{"compound": "LaRh", "space_group": "#63", "method": "HSEsol", "ΔE_f [eV atom⁻¹]": -0.85, "measured": "formation enthalpy = -113 kJ/mol (298 K, high temperature calorimetry)"}
{"compound": "TlHgCl₃", "space_group": "#62", "method": "DFT (PBE)", "remark": "it relaxed far from the starting structure", "atomic volume [A^3/atom]": 32.7}
{"compound": "SbTeI (antimony telluroiodide)", "space_group": "#12", "method": "vdW-DF2", "unit-cell parameter a [Å]": 14.418, "b-axis length [Å]": 4.472, "unit cell dimension c [Å]": 9.859, "lattice parameter β [deg]": 128.14, "measured": "a = 13.698, b = 4.229, c = 9.191 Å (monoclinic, single crystal, single-crystal XRD, on the paper's own axes)"}
{"compound": "KV₂O₄(IO₃)₃", "space_group": "#46", "method": "HSE06+D3", "unit-cell parameter a [Å]": 13.673, "b-axis length [Å]": 10.113, "unit cell dimension c [Å]": 7.951, "measured": "a = 14.136, b = 10.201, c = 8.064 Å (293 K, diffraction, on the paper's own axes)"}
{"compound": "alpha-beryllium hydride", "space_group": "#72", "method": "DFT (r2SCAN)", "shear modulus of a randomly oriented polycrystal [GPa]": 26.4, "aggregate Young's modulus [GPa]": 59.7, "isotropic Poisson ratio ν": 0.132, "elastic stiffness constant C11 [GPa]": 50.2, "elastic stiffness constant C12 [GPa]": 2.0, "elastic stiffness constant C13 [GPa]": 3.0}
{"compound": "LiNO₃ (lithium nitrate)", "space_group": "#167", "method": "vdW-DF2", "calculated minimum vertical gap between the valence and conduction bands [eV]": 3.28}
{"compound": "B1 silver chloride", "method": "DFT (r2SCAN)", "B_0 [GPa]": 50, "measured": "bulk modulus = 42 GPa (300 K, isothermal, from elastic constants)"}
{"compound": "TeI4", "space_group": "I41/amd", "method": "PBE0", "unit-cell parameter a [Å]": 18.292, "unit cell dimension c [Å]": 12.170, "measured": "a = 16.12, c = 11.2 Å (tetragonal, X-ray diffraction)"}
{"compound": "CoCO3", "space_group": "R-3c", "method": "HSE06+D3", "remark": "D3 may have made this false", "elastic stiffness constant C33 [GPa]": 163, "elastic stiffness constant C44 [GPa]": 56.2, "elastic stiffness constant C66 [GPa]": 80.6}
{"compound": "hcp Re", "space_group": "P63/mmc", "method": "RPBE", "atomic volume [A^3/atom]": 15.1, "measured": "volume = 14.71 Å³/atom (diffraction)"}
{"compound": "tetragonal sodium thioantimonate", "method": "BEEF-vdW", "remark": "without LO-TO splitting", "highest-frequency Γ mode without LO–TO splitting [cm-1]": 373}
{"compound": "Li₂EuGeS₄", "space_group": "#121", "method": "vdW-DF3-opt2", "unit-cell parameter a [Å]": 6.512, "unit cell dimension c [Å]": 7.563, "measured": "a = 6.545, c = 7.696 Å (tetragonal, 173 K)"}
{"compound": "zero-dimensional perovskite tetracesium lead hexabromide", "space_group": "#167", "method": "DFT (r2SCAN)", "remark": "the highest polar mode's", "long-wavelength transverse optical (TO) phonon frequency [cm-1]": 103}
{"compound": "Cs3Nb2AsSe11", "space_group": "Cc", "method": "r²SCAN+D4", "ΔE_f [eV atom⁻¹]": -0.89}
{"compound": "cubic mercury telluride", "space_group": "#216", "method": "DFT (LDA)", "remark": "without LO-TO splitting", "highest-frequency Γ mode without LO–TO splitting [cm-1]": 116, "measured": "HgTe (zinc blende, F-43m): highest zone-centre phonon = 116 cm⁻¹ (film, 1.5 K, resonant Raman scattering)"}
{"compound": "Na₂Ta₄O₁₁", "space_group": "#167", "method": "vdW-DF3-opt2", "calculated bandgap [eV]": 3.54, "measured": "band gap = 4.3 eV (powder)"}